Simulation summary

PBE0@PBE gives rhombohedral TlYS2 [R-3m, no. 166] a calculated smallest valence-to-conduction band gap at the same k-point of 3.978 eV.

PBE predicts that tetragonal TiSi2C3 [I-4m2, no. 119] (biaxial ε∥ = +1%, (001) plane) has a calculated smallest valence-to-conduction band gap at the same k-point of 0.868 eV.

HSE06@PBE gives rhombohedral PdCdF6 [R-3, no. 148] a calculated smallest valence-to-conduction band gap at the same k-point of 4.003 eV.

revTPSS gives zincblende cadmium selenide [F-43m, no. 216] a calculated smallest valence-to-conduction band gap at the same k-point of 0.728 eV. In the lab, it shows a band gap of 1.7 eV (sphalerite, 300 K, direct).

LDA gives SrMg2N2 [P-3m1] (+1.6% uniaxial strain along [11-20]) a calculated smallest valence-to-conduction band gap at the same k-point of 1.789 eV.

GW (G0W0@PBE) predicts that 3C-gallium phosphide (biaxial ε∥ = +0.8%, (001) plane) has a calculated smallest valence-to-conduction band gap at the same k-point of 2.652 eV. Experimentally, unstrained GaP (F-43m) has a smallest direct gap of 2.76 eV (E0 transition).

rev-vdW-DF2 gives cubic lead telluride (PbTe) [Fm-3m, no. 225] (in the BaTe lattice) a calculated smallest valence-to-conduction band gap at the same k-point of 0.985 eV. In experiments on unstrained PbTe (rocksalt, Fm-3m), the smallest direct gap is 0.32 eV (300 K).

GW (G0W0@LDA) predicts that zincblende beryllium telluride has a calculated smallest valence-to-conduction band gap at the same k-point of 4.651 eV. In experiments on BeTe (F-43m), the smallest direct gap is 4.1 eV (298 K).

PBE gives gamma-copper(I) bromide a calculated smallest valence-to-conduction band gap at the same k-point of 0.414 eV. In experiments on CuBr (F-43m), the optical gap is 2.97 eV (the lowest exciton, extrapolated to 0 K).

HSE06 gives trigonal cadmium metaarsenate (CdAs2O6) [P-31m, no. 162] a calculated smallest valence-to-conduction band gap at the same k-point of 4.358 eV.

PBE0@PBE gives rhombohedral sodium indate (NaInO2) [R-3m, no. 166] (+1% strain applied along the [0001] axis) a calculated smallest valence-to-conduction band gap at the same k-point of 4.238 eV. In experiments on unstrained NaInO2 (rhombohedral delafossite, R-3m), the band gap is 3.9 eV (powder, diffuse reflectance spectroscopy).

HSE06 gives 2H-LiNbS2 (-0.5% strain applied along the [0001] axis) a calculated smallest valence-to-conduction band gap at the same k-point of 2.212 eV.

PBEsol predicts that tetragonal ordered Mg0.5Hg0.5S [P-4m2, no. 115] (biaxial ε∥ = +2%, (001) plane) has a calculated smallest valence-to-conduction band gap at the same k-point of 1.077 eV.

GW (G0W0@PBE) predicts that cubic boron nitride (BN) [F-43m, no. 216] (biaxial ε∥ = -1%, (111) plane) has a calculated smallest valence-to-conduction band gap at the same k-point of 10.89 eV. Experiment gives BN (hexagonal (layered), P63/mmc) a smallest direct gap of 6.42 eV (film, 300 K, photocurrent excitation spectroscopy).

GW (G0W0@PBE) gives tetragonal InAl2P3 [I-4m2, no. 119] a calculated smallest valence-to-conduction band gap at the same k-point of 2.511 eV.

HSE06@PBE gives zincblende aluminum arsenide [F-43m, no. 216] a calculated smallest valence-to-conduction band gap at the same k-point of 2.773 eV. When it is measured, the smallest direct gap is 3.14 eV (zincblende, 300 K, transmission).